Calculated properties

We ran r²SCAN on W₃CrSi₈ (No. 123) and found that its volume is 13.0 Å^3/atom.
When Ca₃Co₂O₆ (No. 43) (no spin) is calculated with r2SCAN+U, the volume is 11.6 Å^3/atom.
When HP-KB₃O₅ is calculated with r2SCAN+rVV10, the volume is 10.1 Å^3/atom.
When MnCoB₈ (No. 10) is calculated with r²SCAN, the volume is 7.2 Å^3/atom.
We ran r2SCAN+rVV10 on AlMoCl₆ (No. 12) and found that its volume is 22.5 Å^3/atom.
We ran HSE06 on tetragonal CsN₃ and found that its volume is 22.6 Å^3/atom.
We ran PBE on Lu₂MnGa₆ (No. 225) and found that its volume is 18.1 Å^3/atom.
When CaMn₂SnS₆ (No. 12) is calculated with r²SCAN, the volume is 22.5 Å^3/atom.
In the lab, NiSe2 (Pa-3) shows a volume of 17.67 Å³/atom (diffraction). We ran r²SCAN on marcasite-type NiSe₂ (No. 58) and found that its volume is 18.6 Å^3/atom.
When Rb₂MgHfO₄ (No. 10) is calculated with r2SCAN+rVV10, the volume is 14.4 Å^3/atom.
We ran r²SCAN on Ti₆Hg₂B (No. 164) and found that its volume is 16.8 Å^3/atom.
When ThNiSb (Pnma) is calculated with r²SCAN, the volume is 22.9 Å^3/atom.
When BiAl₂AsO₆ (No. 146) is calculated with r2SCAN+rVV10, the volume is 13.0 Å^3/atom.
We ran r²SCAN on BaZnBi₂ (No. 139) and found that its volume is 32.4 Å^3/atom.
When K3CoO2(O2) (Pmmm) is calculated with r2SCAN+U, the volume is 20.1 Å^3/atom.
We ran r2SCAN+U on BaCrO3 (P63/mmc) and found that its volume is 13.7 Å^3/atom.